First-principles data

We ran HSE on tetragonal Ag<sub>3</sub>BiSe<sub>4</sub> (space group I-42m) and found that its calculated E<sub>g</sub> is 0.0 eV.
We ran r2SCAN+rVV10 on tetragonal O<sub>4</sub>ScTiTl (space group P4/nmm) and found that its D<sub>calc</sub> is 6.33 g/cc, its E<sub>hull</sub> (compound itself excluded from the hull) is 117 meV atom⁻¹ and its cohesive energy of the solid is 6.16 eV per atom.
We ran r2SCAN+rVV10 on monoclinic Cl<sub>11</sub>CsHg<sub>5</sub> (space group C2/m) and found that its bulk modulus is 16 GPa.
We ran r2SCAN+rVV10 on Ca2SnO4 (space group Pbam) and found that its D<sub>calc</sub> is 4.84 g/cc, its E<sub>hull</sub> (compound itself excluded from the hull) is -25 meV atom⁻¹ and its cohesive energy of the solid is 5.54 eV per atom.
We ran r2SCAN+rVV10 on PtC2O4N3H8Cl2 (space group P-1) and found that its heat of formation is -0.6 eV per atom.
We ran r²SCAN on Ba3Ga5 (space group P63/mmc) and found that its D<sub>calc</sub> is 5.70 g/cc, its E<sub>hull</sub> (compound itself excluded from the hull) is 40 meV atom⁻¹, its cohesive energy of the solid is 3.05 eV per atom and its total density of states (TDOS) at E<sub>F</sub> is 0.37 per eV per atom.
We ran r2SCAN+rVV10 on tetragonal barium triselenide (space group P-42<sub>1</sub>m) and found that its V/N is 28 Å³ per atom. Measurements on it find a volume of 28.15 Å³/atom (diffraction).
When La4MgMo2O12 (space group P-1) is calculated with r2SCAN+U, the calculated minimum direct band gap is 1.56 eV and the calculated band gap with SOC is 1.52 eV.
We ran r2SCAN+rVV10 on tetragonal La<sub>2</sub>PbTe<sub>4</sub> (space group I-42d) and found that its D<sub>calc</sub> is 7.21 g/cc, its E<sub>hull</sub> (compound itself excluded from the hull) is 31 meV atom⁻¹ and its cohesive energy of the solid is 4.54 eV per atom.
When hexagonal In<sub>3</sub>Sr (space group P6<sub>3</sub>/mmc) is calculated with GGA-PBEsol, the D<sub>calc</sub> is 6.55 g/cc, the E<sub>hull</sub> (compound itself excluded from the hull) is 24 meV atom⁻¹ and the total density of states (TDOS) at E<sub>F</sub> is 0.59 per eV per atom.
We ran r2SCAN+rVV10 on Ca2Au2Hg (space group P4/mbm) and found that its bulk modulus is 57 GPa.
We ran HSE06 with spin-orbit coupling on trigonal Bi<sub>4</sub>Se<sub>7</sub>Si (space group P-3m1) and found that its HSE06 direct–fundamental gap difference including SOC is 0.00 eV and its HSE06 band gap reduction due to spin-orbit coupling is 0.58 eV.
We ran the study of doping limits (r2SCAN, against HSE06's band edges) on beta-AgVO3 (space group Cm) and found that its n-type pinning energy below the CBM is 0.79 eV.
We ran r²SCAN on the (212) face of tetragonal B<sub>2</sub>Nb<sub>2</sub>Os (space group P4/mnc) and found that its electron work function is 4.3 eV.
We ran r2SCAN+rVV10 on monoclinic GeNb<sub>2</sub>Te<sub>4</sub> (space group P2<sub>1</sub>/c) and found that its layer exfoliation energy is 20.4 meV/Å^2 and its exfoliation energy without dispersion correction is 3.96 meV/Å^2.
When the (010) surface of Zn5Te4S (space group Imm2) is calculated with r2SCAN+rVV10, the γ<sub>surf</sub> is 0.4 J m⁻².
We ran r2SCAN+rVV10 on the (001) surface of Zn2Si2AsP3 (space group C2) and found that its γ<sub>surf</sub> is 1.1 J m⁻².
We ran HSE06 with spin-orbit coupling where it matters, at 300 K on tetragonal Ba<sub>3</sub>O<sub>7</sub>Ti<sub>2</sub> (space group I4/mmm) and found that its electron density-of-states effective mass (HSE06) is 1.47 mₑ.
We ran the study of doping limits (r2SCAN, against HSE06's band edges) on corundum-type Mg4Ta2O9 (space group P-3c1) and found that its n-type pinning energy below the CBM is 0.47 eV, its VBM-referenced Fermi energy at the hole-doping limit is 1.68 eV and its lower of the two doping limits, each measured into the gap from its band edge is 0.47 eV.
When monoclinic magnesium diarsenate (space group C2) is calculated with r²SCAN, the V/N is 12 Å³ per atom. Measurements on Mg2As2O7 (C2/m) find a volume of 11.77 Å³/atom (diffraction).
When the (001) surface of La4RhAu3 (space group Pmm2) is calculated with RPBE (remark: on the first side of (001), next to Au and La), the RPBE energy barrier for N<sub>2</sub> dissociation from the molecularly adsorbed state is 1.42 eV, the RPBE energy barrier for dissociative chemisorption of N<sub>2</sub>(g) is 1.07 eV, the RPBE dissociative adsorption energy of N<sub>2</sub> (adjacent fragments) is -0.75 eV and the E<sub>TS</sub> for N<sub>2</sub> dissociation in RPBE is 1.073 eV.
When the neutral O vacancy (V<sub>O</sub>) in hafnon (hafnium(IV) silicate) is calculated with r²SCAN, the net magnetic moment of the vacancy supercell relative to the pristine supercell is 0.00 μ_B.
When monoclinic O<sub>4</sub>TiW (space group P2/m) is calculated with r2SCAN+U, the calculated minimum direct band gap is 0.85 eV and the calculated band gap with SOC is 0.80 eV.
When delafossite silver indium oxide is calculated with r²SCAN, the magnetic moment is 0.0 Bohr magnetons per atom.
When an isolated Zn solute atom in orthorhombic dicobalt nitride (space group Pnnm) is calculated with r²SCAN, the enthalpy of solution of Zn substituting for Co is 0.49 eV, the ΔH<sub>sol</sub>(Zn on Co site) at saturation is 0.73 eV and the misfit volume of substitutional zinc on the cobalt sublattice is 3.6 Å³.
We ran r2SCAN+U+rVV10 on triclinic cupric tungstate and found that its magnetic moment is 0.0 Bohr magnetons per atom.
When monoclinic Ag<sub>3</sub>STe (space group P2<sub>1</sub>/c) is calculated with HSE, the calculated E<sub>g</sub> is 0.9 eV.
We ran r2SCAN+rVV10 on orthorhombic InSbSe (space group Pnma) and found that its smallest principal value of the conduction-band effective mass tensor is 0.14 mₑ, its electron effective mass in the heaviest direction is 0.28 mₑ, its vertical energy gap from the conduction band edge to the next band up is 0.43 eV, its minimum energy separation to the next conduction band for states near the CBM is 0.28 eV, its energy of the lowest opposite-spin conduction state above the conduction band minimum is 0.00 eV and its m<sub>h</sub>* along the lightest direction is 0.50 mₑ.
We ran r2SCAN+rVV10 on the (10-10) surface of Cd5Se4S (space group P3m1) and found that its γ<sub>surf</sub> is 0.5 J m⁻².
We ran HSE06, as a correction to r2SCAN+rVV10 on the (130) face of orthorhombic As<sub>2</sub>Ba<sub>2</sub>Cd (space group Cmc2<sub>1</sub>) and found that its HSE06 ionization potential is 3.07 eV and its HSE06 electron affinity of the most stable surface is 1.89 eV.
When tetragonal CoPd<sub>2</sub>Pt<sub>2</sub> (space group I4/mmm) is calculated with r²SCAN, the G is 82 GPa and the elastic modulus (E) is 219 GPa.
We ran r²SCAN on a dilute O solute in ZnHf4N3 (space group P63/mmc) and found that its enthalpy of solution of O substituting for N is -4.55 eV, its ΔH<sub>sol</sub>(O on N site) at saturation is 0.96 eV and its misfit volume of substitutional oxygen on the nitrogen sublattice is 0.5 Å³.